Calculated properties

r2SCAN predicts that Br1 Eu2 P1 in R-3m, no. 166 has a volume of 29 Å³/atom. As measured, it has a volume of 30.39 Å³/atom (diffraction).